Calculated properties

| Formula | Symmetry | Case | experiment | Method | Remark | Result |
|---|---|---|---|---|---|---|
| NiSi3P4 | I-42m | neutral Li interstitial, 32-atom cell | - | PBE+U | - | calculated largest energy gap near the Fermi level 0.337 eV; calculated HOMO-LUMO energy gap ΔE_HL 0.000 eV |
| MoCoAl10 | R-3 | Pt substituting for Co, 1 in 4 | - | DFT-LDA | - | energy of substitution -0.66 eV |
| tetragonal SiGeC2 | P-4m2 | - | - | r2SCAN meta-GGA | - | incompressibility 212 GPa |
| zinc blende cadmium(II) oxide | - | Al_Cd defect, 1 of 16 replaced | - | DFT (PBEsol) | - | cell length a 5.000 Å; average nearest-neighbor distance at the 4-coordinate dopant site 1.809 Å; lattice volume change on a per-atom basis -2.799 % |
| C38-type manganese aluminum germanide | - | Co_Mn defect, doped with 12.5% cobalt | - | DFT (PBEsol) | - | cell length a 3.858 Å; unit cell dimension c 5.769 Å; average nearest-neighbor distance at the 12-coordinate dopant site 2.581 Å; lattice volume change on a per-atom basis -0.494 % |
| Al2Ti5C3 MAX phase | - | B_C defect (site 1 of 2), doped with 16.7% boron | - | DFT (PBE) | - | cell length a 3.084 Å; unit cell dimension c 48.93 Å; average nearest-neighbor distance at the 6-coordinate dopant site 2.205 Å; lattice volume change on a per-atom basis 1.309 % |
| monoclinic ZrW2TaSe6S2 | Pm | - | - | PBE+D3(BJ) | - | electronic density of states near the Fermi level (within about 0.4 eV) 0.523 states/eV per atom; excess enthalpy over a mechanical mixture of Pmm2 TaW2ZrS8 and Pmm2 TaW2ZrSe8 9.132 meV atom⁻¹ |
| ZnSiN2 | R3m | (11-20) surface, 6.1 Å film | - | optB88-vdW | doubtful: it includes the strain energy of another functional's geometry | surface energy per unit area 1.50 J/m² |
| trigonal Cd2SeTe | P3m1 | (11-20) face, d_slab = 13.3 Å | - | DFT-LDA | - | EA 4.35 eV |
| cubic gallium(III) phosphide | - | (110) face, d_slab = 7.8 Å | bulk GaP (F-43m): smallest direct gap 2.78 eV (E0 end point of the alloy series) | HSE06@PBE | - | calculated minimum direct band gap 2.615 eV |
| tetragonal stannous oxide | - | 2D slab, thickness 1 layer | bulk SnO (P4/nmm): smallest direct gap 2.5 eV | DFT-LDA | - | calculated minimum direct band gap 3.177 eV |
| rhombohedral Hf2N2ClBr | R3m | - | - | r²SCAN+rVV10 | - | calculated minimum direct band gap 2.808 eV |
| orthorhombic lanthanum orthoantimonate (LaSbO4) | Pbcn | (001) face, d_slab = 7.7 Å | - | DFT (PBEsol) | - | mean nearest-neighbour distance 2.009 Å; vertical distance between the film's topmost and bottommost nuclei 7.026 Å; shortest interatomic distance d_min 1.912 Å |
| orthorhombic cesium rubidium oxide CsRbO2 | Imm2 | (100) face, d_slab = 8.4 Å | - | DFT (PBEsol) | - | E_vac − E_VBM 1.92 eV |
| wurtzite ZnSe | P63mc | (10-10) surface, 6.9 Å film | - | DFT (PBEsol) | - | mean nearest-neighbour distance 2.369 Å; vertical distance between the film's topmost and bottommost nuclei 5.043 Å; shortest interatomic distance d_min 2.329 Å |
| monoclinic hafnium titanium sulfide HfTiS4 | P2/m | 2D slab, 2-layer stack | - | HSE06 hybrid DFT | - | calculated bandgap energy 1.03 eV |
| trigonal tungsten molybdenum nitride WMoN2 | P3m1 | S_N defect (site 3 of 4), 25% S-doped, under -1.6% (0001) epitaxial strain | - | DFT (PBE) | - | electronic density of states near the Fermi level (within about 0.4 eV) 0.534 states/eV per atom |
| Zr3GeO8 | Cmmm | N substituting for O (site 2 of 3), 1 in 16 | - | DFT (PBE) | - | calculated largest energy gap near the Fermi level 1.153 eV; calculated HOMO-LUMO energy gap ΔE_HL 0.794 eV |
| zinc blende mercuric selenide | - | (110) face, d_slab = 6.5 Å | HgSe (F-43m): ionisation energy 5.8 eV (photoelectric threshold) | rSCAN | - | E_vac − E_VBM 5.58 eV |
| tetragonal silver(I) oxide (Ag2O) | P42/nnm | +1.5% biaxial strain in the (001) plane | unstrained Ag2O (Pn-3m): band gap 1.4 eV | PBE0 | doubtful | calculated largest energy gap near the Fermi level 1.769 eV; calculated HOMO-LUMO energy gap ΔE_HL 1.769 eV |
| tetragonal Pr-Cu-Al compound PrCuAl3 | I4mm | - | - | DFT (PBEsol) | - | electronic density of states near the Fermi level (within about 0.2 eV) 1.772 states/eV per atom; spin polarization near E_F 82.40 %; maximum spin magnetic moment on a single atom 1.924 Bohr magnetons |
| ZnCr2O2Se2 | Cm | Bi substituting for Se (site 2 of 3), 1 in 8 | - | r2SCAN meta-GGA | - | total spin moment per cell 23 Bohr magnetons; maximum spin magnetic moment on a single atom 2.573 Bohr magnetons |
| orthorhombic lanthanum chromium tungsten oxide La4CrWO12 | Amm2 | - | - | r2SCAN meta-GGA | doubtful | hole effective mass (harmonic mean over directions) 2.232 m_e |
| shcherbinaite (vanadium(V) oxide) | - | 2D slab, thickness 1 layer | bulk V2O5 (Pmmn): band gap 2.2 eV | r²SCAN+rVV10 | - | calculated bandgap energy 2.53 eV |
| monoclinic Sn3GeO8 | P2 | In_Sn defect (site 2 of 3), 1 of 6 replaced | - | DFT (PBEsol) | - | total spin moment per cell 1 Bohr magnetons; maximum spin magnetic moment on a single atom 0.108 Bohr magnetons |
| tetragonal TiBrCl | P4/nmm | - | - | HSEsol | - | calculated bandgap energy 3.19 eV |
| alpha-magnesium bismuthide | - | (11-20) face, d_slab = 7.0 Å | - | DFT (PBEsol) | - | surface energy per unit area 0.56 J/m² |
| orthorhombic Ag-Pd-Sn compound Ag2PdSn | Pmn21 | - | - | PET-MAD-S 1.6 (machine-learned potential) | - | formation energy from the elements -0.15 eV/atom |
| Mg2SiO4 | Fd-3m | In substituting for Si, 1 in 4 | - | DFT (PBEsol) | doubtful | energy of substitution 6.45 eV |
| NiCoB2 | P21/m | (001) surface, 10.7 Å film | - | r2SCAN meta-GGA | - | electronic density of states near the Fermi level (within about 0.2 eV) 0.477 states/eV per atom |
| cubic hafnium orthosilicate (HfSiO4) | F-43m | - | - | HSE06 hybrid DFT | - | calculated minimum direct band gap 6.291 eV |
| orthorhombic ZnCd2MgS2O2 | Amm2 | N_S defect (next to 2 Zn), 1 of 8 replaced | - | PET-OMat-S (machine-learned potential) | - | energy of substitution 3.21 eV |